Computed values

α-Sn; DFT-PBE; average volume per atom 36.9 Å3/atom [lab value: volume = 34.19 Å³/atom (diffraction)]
hexagonal diamond Si in P63/mmc; PET-OMAD-S (machine-learned potential); Hill-averaged shear modulus GH 49.81 GPa; VRH-averaged elastic modulus E 125.1 GPa; energy relative to the diamond cubic phase 2.07 meV/atom; Poisson's ratio (Voigt–Reuss–Hill average) 0.256; Vickers hardness (empirical model) 7.521 GPa; vL (polycrystal) 8.076 km s⁻¹ [lab value: Si (Fd-3m): shear modulus = 68.9 GPa, Young's modulus = 170 GPa (single crystal, bulk value), Poisson's ratio = 0.22 (298 K), microindentation hardness = 1150 kgf/mm²; Si (cubic, Fd-3m): longitudinal speed of sound = 9 km/s]
tetragonal ordered Zn0.5Cd0.5O in P4/mmm, +1.2% biaxial strain in the (100) plane; DFT (r2SCAN); average volume per atom 11.7 Å3/atom
orthorhombic AlGa3N3Sb in Pmm2; DFT (LDA); electronic density of states near the Fermi level (within about 0.2 eV) 0.189 states/eV per atom
tetragonal InLiO2 in I4_1/amd, +3.6% biaxial strain in the (100) plane; HSE06@PBE; calculated energy band gap 3.06 eV [lab value: unstrained InLiO2 (tetragonal, I41/amd): band gap = 4.0 eV (powder, UV-vis diffuse reflectance)]
orthorhombic VZrN in Pmn2_1; MACE-MPA-0 (machine-learned potential); E_f -0.99 eV per atom
BeS in Fm-3m; DFT-PBE; calculated Eg^dir 4.167 eV
rhombohedral ordered CdS0.2Te0.8 in R3m; DFT-PBEsol; lattice parameter a 4.499 Å; lattice constant c 55.14 Å; ρ 5.694 g/cc; average nearest-neighbor distance 2.723 Å
rhombohedral ordered Sn0.125Si0.875 in R3; PET-OMat-S (machine-learned potential); frequency of the lowest Γ-point optical mode (negative values denote imaginary frequencies) 83.58 cm^-1
hexagonal ZnCo2La in P6_3/mmc; DFT-PBE; maximum site-projected spin moment 1.020 μB
tetragonal TiPbSr2O6 in P4mm; rSCAN; mh* (harmonic average over directions) 1.458 m_e
rock-salt CsCl in Fm-3m, at 6 GPa; DFT-PBEsol; calculated Eg^dir 4.612 eV [lab value: CsCl (CsCl type, Pm-3m) at ambient pressure: band gap = 8.3 eV (mostly low-temperature values)]
TaRe in Cmmm; DFT-PBE; electronic density of states near the Fermi level (within about 0.2 eV) 0.519 states/eV per atom; average vF 6.725 10⁵ m/s
ScTaO4 in P-4m2, on the lattice of YTaO4; DFT (r2SCAN); calculated Eg^dir 3.296 eV
PtNi4 in R-3m, +2% biaxial strain in the (0001) plane; PET-OMat-S (machine-learned potential); strain energy Es 12.11 meV/atom; average of the two in-plane principal stresses (tension taken as positive) 7.699 GPa
cubic ordered LaSe0.75S0.25 in Pm-3m; PET-OMat-S (machine-learned potential); bulk modulus K 67 GPa
tetragonal Al3Cu in P4/mmm; DFT (LDA); E_f -0.11 eV per atom
Co3NiSi8 in Cmmm; DFT-PBE; lattice parameter a 7.605 Å; b-axis lattice constant 10.74 Å; lattice constant c 3.790 Å; ρ 4.939 g/cc; average nearest-neighbor distance 2.313 Å; min. Ni–1NN distance 2.342 Å
orthorhombic SnZnO2 in Imma, at 2 GPa; r2SCAN+D3(BJ); calculated Eg^dir 2.063 eV
cubic TaSrO3 in Pm-3m, on the lattice of SrRuO3; DFT-PBEsol; average nearest-neighbor distance 2.118 Å; average Ta-site bond length (6 nearest neighbors) 1.956 Å
trigonal Al3B5N8 in P3m1; r2SCAN+D3(BJ); E_f -0.63 eV per atom
tetragonal TeMoO6 in P4/mmm, at 5 GPa; DFT-PBE; average volume per atom 13.4 Å3/atom
rhombohedral Co3RuSi4 in R3; DFT (LDA); electronic density of states near the Fermi level (within about 0.2 eV) 0.731 states/eV per atom; maximum site-projected spin moment 0.000 μB
GeSi7 in Pmm2; Tersoff (force field); average volume per atom 20.3 Å3/atom